Q: What does HSE03 give for SbInNi2O6 (R3) ((0001) biaxial strain, ε = +2%)?
A: The calculated minimum vertical band gap is 2.377 eV and the max. atomic spin moment ms is 1.690 μ_B.
Experiment gives SbInNi2O6 (R3) an ordered moment of 1.89 μB (for Ni, at 1.7 K, by neutron diffraction, on a powder).

Task: estimate the PBE result for TaW4 (C2/m).
Answer: density of electronic states g(E) within roughly 0.2 eV on either side of the Fermi level 0.374 states/eV per atom

Task: estimate the SCAN result for MgNiCr4O8 (F-43m) (remark: doubtful: it includes the strain energy of another functional's geometry).
Answer: ΔHf -2.43 eV/atom

Task: estimate the PBE result for LaLuSe3 (P2_1/m).
Answer: ΔHf -1.88 eV/atom

Q: What does PBE+D3(BJ) give for rock-salt zinc oxide (Fm-3m) (remark: without LO-TO splitting)?
A: The ω_max(Γ) is 235 1/cm.
Measurements on ZnO (P63mc) find a highest zone-centre phonon of 552 cm⁻¹ (the silent B1 mode, at 10 K, by inelastic neutron scattering, on a single crystal).

Task: estimate the PBEsol result for FeNiB2 (Pmc2_1) (+2.25% biaxial strain in (001), no Poisson relaxation).
Answer: average nearest-neighbor distance ⟨dNN⟩ 1.984 angstrom, minimum first-shell coordination distance d_min of Ni 2.115 angstrom and maximum first-shell Ni–neighbour separation r_max 2.177 angstrom

Q: What does PBE give for a sheet of ZrSnS4?
A: The unit cell dimension a is 3.674 angstrom, the lattice parameter b is 6.468 angstrom, the average nearest-neighbor distance ⟨dNN⟩ is 2.569 angstrom and the vertical distance between the top and bottom atoms is 2.930 angstrom.

Q: What does HSE06@PBE give for B6N5P (P-62m)?
A: The calculated band gap Eg is 1.89 eV.

Q: What does LDA give for Hg4Sn2S5Te (P3m1) (2 GPa)?
A: The volume is 21.2 Å³/atom.

Q: What does PBEsol give for Co2NiCu (Cm)?
A: The ΔHf is 0.11 eV/atom.

Task: estimate the PBE+D3(BJ) result for ordered Mo0.25W0.75S2 (R3m) (-2.25% biaxial strain in (0001), no Poisson relaxation).
Answer: calculated minimum vertical band gap 1.456 eV
Experiment gives Mo0.25W0.75S2 (alloy, P63/mmc) a band gap of 2.27 eV (1 layer, 300 K, scanning tunnelling spectroscopy).

Task: estimate the PBEsol result for Zr2NbN3 (P-3m1).
Answer: density of electronic states g(E) within roughly 0.2 eV on either side of the Fermi level 0.357 states/eV per atom

Q: What does PET-OMat-S (machine-learned potential) give for Mg2CdZnO4 (P4/mmm) (+1% uniaxial strain along [110])?
A: The strain energy is 0.629 meV atom⁻¹ and the uniaxial stress (tension positive) is 1.868 GPa.

Q: What does PET-OMAD-S (machine-learned potential) give for Al2NP (P-3m1) (remark: doubtful: it includes the strain energy of another functional's geometry)?
A: The ΔHf is -0.35 eV/atom.

Q: What does PET-MAD-S 1.6 (machine-learned potential) give for scandium oxide (Sc2O3) (R-3c)?
A: The elastic tensor component C44 is 93.17 GPa.

Q: What does HSE06 give for phenacite-type germanium nitride?
A: The calculated minimum vertical band gap is 3.238 eV.

Q: What does PBEsol give for ordered NiGe0.125Si0.875 (Cm) ((001) biaxial strain, ε = -0.5%)?
A: The maximum first-shell Ni–neighbour separation r_max is 2.724 angstrom and the lattice strain perpendicular to the (001) planes is 0.424 %.

Task: estimate the PET-OMat-S (machine-learned potential) result for MgIn3 (Pm-3m).
Answer: softest optical mode frequency at q = 0 (negative if unstable) 60.67 1/cm

Q: What does EAM (force field) give for Fe3Pt4Ni5 (Pmmm) (+1.2% uniaxial strain along [001])?
A: The strain energy is 0.441 meV atom⁻¹ and the uniaxial stress (tension positive) is 1.012 GPa.

Q: What does optB88-vdW give for ScInTe2H2 (Pmm2) (remark: doubtful: the k-mesh, or the interpolation on it, may be too coarse)?
A: The density of electronic states g(E) within roughly 0.2 eV on either side of the Fermi level is 0.228 states/eV per atom.

Q: What does MACE-MPA-0 (machine-learned potential) give for InAlPSb (Pmm2) (strained +1.5% in shear between [010] and [100]) (remark: without LO-TO splitting)?
A: The ω_max(Γ) is 360 1/cm.

Q: What does PBEsol give for RuPd2NiSi4 (Pm) (+2.4% [100] uniaxial strain)?
A: The volume is 13.6 Å³/atom.

Task: estimate the PBEsol result for HfNbSi2O8 (P2) (-2.4% [100] uniaxial strain) (remark: doubtful: the average over energy may be far from the value at the Fermi level itself, and can even change the other way).
Answer: density of electronic states g(E) within roughly 0.4 eV on either side of the Fermi level 0.306 states/eV per atom

Q: What does rev-vdW-DF2 give for GeBi2P2I2 (R-3m)?
A: The crystal density is 6.688 g/cc, the average nearest-neighbor distance ⟨dNN⟩ is 2.927 angstrom, the unit cell dimension a is 4.100 angstrom, the lattice constant c is 41.27 angstrom and the average P-site bond length (6 nearest neighbors) is 2.802 angstrom.